At the GGA-PBEsol level, PtGe6S2Se5 (C2/m) (at 2 GPa) shows an a of 12.71 Å, a unit-cell parameter b of 3.794 Å, a c lattice constant of 11.68 Å, a density of 6.506 g cm⁻³, an average nearest-neighbor distance of 2.560 Å and a shortest center-to-vertex distance in the Ge coordination polyhedron of 2.553 Å.
At the GGA-PBEsol level, RuWMoO8 (Cm) (+0.75% biaxial strain in the (100) plane) shows an a of 20.12 Å, a unit-cell parameter b of 3.854 Å, a c lattice constant of 3.778 Å, a density of 5.769 g cm⁻³, an average nearest-neighbor distance of 1.856 Å and a shortest center-to-vertex distance in the W coordination polyhedron of 1.771 Å.
According to rVV10, C46H26Br6N8O12 (P-1) (at 3 GPa) has an a of 9.804 Å, a unit-cell parameter b of 9.269 Å, a c lattice constant of 11.79 Å, a density of 2.327 g cm⁻³, an average nearest-neighbor distance of 1.222 Å and a shortest center-to-vertex distance in the C coordination polyhedron of 1.080 Å.
In the lab, unstrained PbSn4S5 (montesite) shows a density of 5.66 g/cm³ (natural, massive; species status uncertain). According to GGA-PBEsol, PbSn4S5 (R-3m) (+1.2% uniaxial strain along [0001]) has an a of 4.065 Å, a c lattice constant of 50.61 Å, a density of 5.794 g cm⁻³, an average nearest-neighbor distance of 2.881 Å, a shortest center-to-vertex distance in the Sn coordination polyhedron of 2.870 Å and a maximum first-shell bond length around tin of 2.881 Å.
At the r²SCAN level, ScSe2 (C2/m) shows an a of 14.26 Å, a unit-cell parameter b of 3.896 Å, a c lattice constant of 5.373 Å, a density of 4.580 g cm⁻³, an average nearest-neighbor distance of 2.583 Å and a β (conventional cell) of 99.56 degrees.
At the r²SCAN level, ScBN2 (C2/m) shows an a of 11.15 Å, a unit-cell parameter b of 2.701 Å, a c lattice constant of 5.480 Å, a density of 3.744 g cm⁻³, an average nearest-neighbor distance of 1.646 Å and a β (conventional cell) of 115.7 degrees.
At the GGA-PBEsol level, CrAl3 (I4/mmm) (+1% uniaxial strain along [001]) (remark: not the ground state) shows an a of 3.783 Å, a c lattice constant of 16.11 Å, a density of 3.830 g cm⁻³, an average nearest-neighbor distance of 2.675 Å, a shortest center-to-vertex distance in the Cr coordination polyhedron of 2.675 Å and a maximum first-shell bond length around chromium of 2.773 Å.
Measurements on Cr3Ge (cubic, Pm-3n) find a density of 7.68 g/cm³ (theoretical). According to GGA-PBEsol, Cr3Ge (Fm-3m) has an a of 5.756 Å, a density of 7.964 g cm⁻³, an average nearest-neighbor distance of 2.492 Å, a shortest center-to-vertex distance in the Ge coordination polyhedron of 2.492 Å and a maximum first-shell bond length around germanium of 2.492 Å.
According to r²SCAN, Ru7Rh2Ni (P3m1) (-4.5% biaxial strain in the (0001) plane) has an a of 2.575 Å, a c lattice constant of 21.73 Å, a density of 12.94 g cm⁻³, an average nearest-neighbor distance of 2.570 Å, a shortest center-to-vertex distance in the Rh coordination polyhedron of 2.575 Å and a maximum first-shell bond length around rhodium of 2.699 Å.
At the HSE06 level, ordered In0.5Al0.5Se (I-42d) (at 2 GPa) shows an a of 7.199 Å, a c lattice constant of 8.059 Å, a density of 4.766 g cm⁻³, an average nearest-neighbor distance of 2.578 Å, a shortest center-to-vertex distance in the Al coordination polyhedron of 2.379 Å and a maximum first-shell bond length around aluminum of 2.379 Å.
According to r²SCAN, Nb3Ru5Ni4 (Pmmm) (-2% biaxial strain in the (100) plane) has an a of 3.879 Å, a unit-cell parameter b of 3.754 Å, a c lattice constant of 10.86 Å, a density of 10.70 g cm⁻³, an average nearest-neighbor distance of 2.599 Å and a shortest center-to-vertex distance in the Nb coordination polyhedron of 2.584 Å.
At the r²SCAN level, Pb2Sn3HgTe6 (C2/m) (-0.8% uniaxial strain along [010]) shows an a of 19.88 Å, a unit-cell parameter b of 4.482 Å, a c lattice constant of 8.975 Å, a density of 7.404 g cm⁻³, an average nearest-neighbor distance of 3.142 Å and a shortest center-to-vertex distance in the Hg coordination polyhedron of 3.144 Å.
At the HSE06 level, Ag2CuPS4 (C2) shows an a of 8.000 Å, a unit-cell parameter b of 10.13 Å, a c lattice constant of 5.654 Å, a density of 4.496 g cm⁻³ and an average nearest-neighbor distance of 2.219 Å.
Measurements on LaCo2B2 (I4/mmm) find a = 3.616, c = 10.215 Å (powder, X-ray diffraction). According to r²SCAN, LaCo2B2 (I4/mmm) has an a of 3.583 Å, a c lattice constant of 10.26 Å, a density of 7.022 g cm⁻³, an average nearest-neighbor distance of 2.194 Å, a shortest center-to-vertex distance in the B coordination polyhedron of 1.976 Å and a maximum first-shell bond length around boron of 1.976 Å.
Experiment gives unstrained MnSeO4 (α, NiSO4 type, Cmcm) a density of 4.311 g/cm³ (X-ray density). At the r²SCAN level, MnSeO4 (Cmcm) (-1.5% biaxial strain in the (001) plane) shows an a of 5.490 Å, a unit-cell parameter b of 8.226 Å, a c lattice constant of 6.890 Å, a density of 4.224 g cm⁻³, an average nearest-neighbor distance of 1.725 Å and a shortest center-to-vertex distance in the O coordination polyhedron of 1.638 Å.
According to PBE+U, MnFeGeO4 (Imma) has an a of 6.053 Å, a unit-cell parameter b of 12.18 Å and a c lattice constant of 8.800 Å.
According to GGA-PBEsol, ScZr5 (Cm) (at 1 GPa) has an a of 11.53 Å, a unit-cell parameter b of 3.179 Å, a c lattice constant of 7.501 Å, a density of 6.231 g cm⁻³ and an average nearest-neighbor distance of 3.113 Å.
As measured, C14H16Cu2N8S4 (P-1) has a = 7.668, b = 8.251, c = 8.861 Å (100 K, X-ray diffraction, on the paper's own axes). At the r2SCAN+D3(BJ) level, C14H16Cu2N8S4 (P-1) (at 1.5 GPa) shows an a of 6.943 Å, a unit-cell parameter b of 8.169 Å, a c lattice constant of 8.602 Å, a density of 2.105 g cm⁻³, an average nearest-neighbor distance of 1.223 Å and a shortest center-to-vertex distance in the C coordination polyhedron of 1.078 Å.
At the GGA-PBEsol level, Pd6CoAl2 (Fmmm) (+2% biaxial strain in the (001) plane) shows an a of 4.066 Å, a unit-cell parameter b of 10.62 Å, a c lattice constant of 11.71 Å, a density of 9.873 g cm⁻³, an average nearest-neighbor distance of 2.532 Å and a shortest center-to-vertex distance in the Al coordination polyhedron of 2.501 Å.
At the r2SCAN+D3(BJ) level, C6H4N2Se (P21/c) (at 6 GPa) shows an a of 7.200 Å, a unit-cell parameter b of 6.757 Å, a c lattice constant of 10.67 Å, a density of 2.474 g cm⁻³, an average nearest-neighbor distance of 1.191 Å and a shortest center-to-vertex distance in the C coordination polyhedron of 1.075 Å.
According to r²SCAN, HfZrNi2Si4 (P4mm) (at 4 GPa) has an a of 3.648 Å, a c lattice constant of 8.769 Å, a density of 7.107 g cm⁻³, an average nearest-neighbor distance of 2.468 Å, a shortest center-to-vertex distance in the Zr coordination polyhedron of 2.752 Å and a maximum first-shell bond length around zirconium of 2.953 Å.
At the HSE06 level, HfSn2TiS8 (C2/m) (+1.2% biaxial strain in the (001) plane) shows an a of 12.59 Å, a unit-cell parameter b of 7.411 Å, a c lattice constant of 7.120 Å, a density of 4.333 g cm⁻³, an average nearest-neighbor distance of 2.493 Å and a shortest center-to-vertex distance in the Ti coordination polyhedron of 2.439 Å.
At the HSE06 level, Ga5NPAs3 (Cm) (at 6 GPa) shows an a of 12.42 Å, a unit-cell parameter b of 3.751 Å, a c lattice constant of 9.172 Å, a density of 5.566 g cm⁻³, an average nearest-neighbor distance of 2.196 Å and a shortest center-to-vertex distance in the N coordination polyhedron of 1.944 Å.
As measured, C4H12I4N2 (P-1) has a = 6.515, b = 7.495, c = 8.13 Å (single crystal, 295 K, single-crystal X-ray diffraction, on the paper's own axes). At the HSE06 level, C4H12I4N2 (P-1) (at 3 GPa) shows an a of 6.364 Å, a unit-cell parameter b of 7.158 Å, a c lattice constant of 7.818 Å, a density of 3.508 g cm⁻³, an average nearest-neighbor distance of 1.359 Å and a shortest center-to-vertex distance in the C coordination polyhedron of 1.084 Å.
At the r²SCAN level, Cu6SnO8 (Fm-3m) (at 6 GPa) shows an a of 9.041 Å, a density of 5.645 g cm⁻³, an average nearest-neighbor distance of 1.912 Å, a shortest center-to-vertex distance in the Sn coordination polyhedron of 2.196 Å, a maximum first-shell bond length around tin of 2.196 Å and a relative volume change of -3.555 %.
According to GGA-PBEsol, Ti2CoAl5 (P4/mmm) (at 1.5 GPa) has an a of 5.491 Å, a c lattice constant of 3.810 Å, a density of 4.186 g cm⁻³, an average nearest-neighbor distance of 2.659 Å, a shortest center-to-vertex distance in the Al coordination polyhedron of 2.607 Å and a maximum first-shell bond length around aluminum of 2.884 Å.
According to r²SCAN, NbSi2C3 (P3m1) (at 9 GPa) has an a of 3.112 Å, a c lattice constant of 15.93 Å, a density of 4.604 g cm⁻³, an average nearest-neighbor distance of 1.914 Å, a shortest center-to-vertex distance in the C coordination polyhedron of 1.861 Å and a maximum first-shell bond length around carbon of 2.049 Å.
According to r²SCAN, Sc2PdSi2 (C2/m) (+1.2% uniaxial strain along [001]) has an a of 10.09 Å, a unit-cell parameter b of 4.053 Å, a c lattice constant of 9.654 Å, a density of 4.824 g cm⁻³, an average nearest-neighbor distance of 2.563 Å and a shortest center-to-vertex distance in the Pd coordination polyhedron of 2.411 Å.
At the r²SCAN level, La2Au3Al4Ge (P-4m2) shows an a of 4.461 Å, a c lattice constant of 10.39 Å, a density of 8.424 g cm⁻³, an average nearest-neighbor distance of 2.719 Å, a shortest center-to-vertex distance in the Au coordination polyhedron of 2.502 Å and a maximum first-shell bond length around gold of 2.614 Å.
Measurements on C10H6B2F4N4 (C2/m) find a = 10.974, b = 9.604, c = 5.526 Å (295 K, X-ray diffraction, on the paper's own axes). According to HSE06+D3, C10H6B2F4N4 (C2/m) has an a of 10.90 Å, a unit-cell parameter b of 9.494 Å, a c lattice constant of 5.408 Å, a density of 1.694 g cm⁻³, an average nearest-neighbor distance of 1.219 Å and a β (conventional cell) of 101.4 degrees.
In the lab, Sc2S3 (Fddd) shows a density of 2.897 g/cm³ (pycnometry). At the r²SCAN level, Sc2S3 (Fddd) shows an a of 7.421 Å, a unit-cell parameter b of 10.43 Å, a c lattice constant of 22.14 Å, a density of 2.886 g cm⁻³ and an average nearest-neighbor distance of 2.564 Å.
At the HSE06 level, SrAg2GeS2Se2 (C2) shows an a of 10.53 Å, a unit-cell parameter b of 6.937 Å, a c lattice constant of 7.210 Å, a density of 5.073 g cm⁻³ and an average nearest-neighbor distance of 2.442 Å.